## calcium silicon nitride (No. 122)
HSE06 results
theoretical direct band gap: 5.58 eV
observed: CaSiN2 (Pbca): optical gap 4.5 eV (at an unstated temperature, by diffuse reflectance)

## CuZn2GaS4 (I-42m)
r2SCAN results
theoretical direct band gap: 1.72 eV

## As2Mn3 (No. 11)
HSE06 results
theoretical direct band gap: 1.23 eV

## K2Se2Te (No. 36)
HSE06 results
theoretical direct band gap: 1.48 eV

## Br2GePm2 (No. 166)
vdW-DF3-opt2 results
remark: 4f levels left out
theoretical direct band gap: 0.31 eV

## In3P3S4Sn4 (No. 1)
r2SCAN results
theoretical direct band gap: 1.33 eV
theoretical E_g (with SOC): 1.26 eV

## Br5Cd3I (No. 31)
HSE06+D3 results
theoretical direct band gap: 2.75 eV
mass per unit volume: 5.45 g/cc
formation energy ΔE_cp relative to the most competing phases: 26 meV atom⁻¹

## BaNa2O2 (No. 164)
HSE06 results
theoretical direct band gap: 4.47 eV

## Ca2S3Sn (No. 14)
HSE06 results
theoretical direct band gap: 1.79 eV
theoretical E_g (with SOC): 1.68 eV
mass per unit volume: 3.40 g/cc
formation energy ΔE_cp relative to the most competing phases: 36 meV atom⁻¹

## ClInS4Sb2 (No. 12)
HSE06 results
theoretical direct band gap: 1.94 eV

## Rb2Be2O3 (P21/c)
HSE06 results
theoretical direct band gap: 5.13 eV

## Mg2RuH6 (C2/m)
HSE06 results
theoretical direct band gap: 4.57 eV

## O6SnTa2 (No. 162)
HSE06 results
theoretical direct band gap: 3.24 eV

## AgTe2Y (No. 156)
HSE06 results
theoretical direct band gap: 2.41 eV

## AsLaLi3Sb (No. 10)
r2SCAN results
theoretical direct band gap: 0.75 eV

## BrGe2I7Li4 (No. 6)
HSE06 results
theoretical direct band gap: 1.84 eV
theoretical E_g (with SOC): 1.73 eV

## octalithium silicate (No. 8)
HSE06 results
theoretical direct band gap: 6.29 eV
mass per unit volume: 2.17 g/cc
formation energy ΔE_cp relative to the most competing phases: 43 meV atom⁻¹

## cuprous chloride (No. 225)
HSE06 results
theoretical direct band gap: 4.21 eV
observed: CuCl (F-43m): band gap 3.4 eV (0 K)

## In2Mg2S4Se (No. 164)
HSE06 results
theoretical direct band gap: 1.23 eV

## GdFeH6 (R-3m)
r2SCAN results
theoretical direct band gap: 0.50 eV

## Mg2O6SiTi (No. 148)
HSE06 results
theoretical direct band gap: 5.47 eV
mass per unit volume: 3.87 g/cc
formation energy ΔE_cp relative to the most competing phases: 94 meV atom⁻¹

## ScSiTe3 (No. 148)
HSE06 results
theoretical direct band gap: 1.80 eV

## BaIO (No. 166)
HSE06 results
theoretical direct band gap: 3.78 eV

## HgLi2SiTe4 (No. 121)
HSE06 results
theoretical direct band gap: 1.62 eV

## platinum diiodide (No. 62)
HSE06 results
theoretical direct band gap: 2.18 eV

## Na2S2Sr (No. 164)
HSE06 results
theoretical direct band gap: 4.02 eV

## GeS3Sn3Te (No. 31)
HSE06 results
theoretical direct band gap: 1.37 eV

## BiInSe3 (No. 166)
HSE06 results
theoretical direct band gap: 0.83 eV

## Na3TiOF5 (P21)
r2SCAN results
theoretical direct band gap: 4.64 eV

## Cl4I2Pb2Sn (No. 166)
HSE06 results
theoretical direct band gap: 3.26 eV

## Br4Sb2Zn5 (No. 82)
r2SCAN+rVV10 results
theoretical direct band gap: 2.26 eV

## GaLiMgO6Te (No. 146)
HSE06 results
theoretical direct band gap: 4.37 eV
mass per unit volume: 5.38 g/cc